First-principles data

1. Sn4PbSe5 (I4/mmm, tetragonal), uniaxial strain ε = +0.75% along [100]: PBEsol E_strained − E_unstrained 0.261 meV atom⁻¹, axial stress under uniaxial loading (tensile positive) 0.436 GPa
2. MoTe2, sheet: HSE06@PBE calculated Eg 1.62 eV
3. ordered SnS0.5Se1.5 (P3m1, trigonal): PBE+D3(BJ) unit-cell edge length a 3.797 Å, c 11.92 Å, ρ_calc 5.651 g/cm3, ⟨dNN⟩ 2.686 Å
4. anatase (TiO2), (100) biaxial strain, ε = -1%: SevenNet-l3i5 (machine-learned potential) average volume per atom 11.6 A^3/atom; vs expt.: unstrained TiO2 (I41/amd): volume = 11.37 Å³/atom (298 K, diffraction)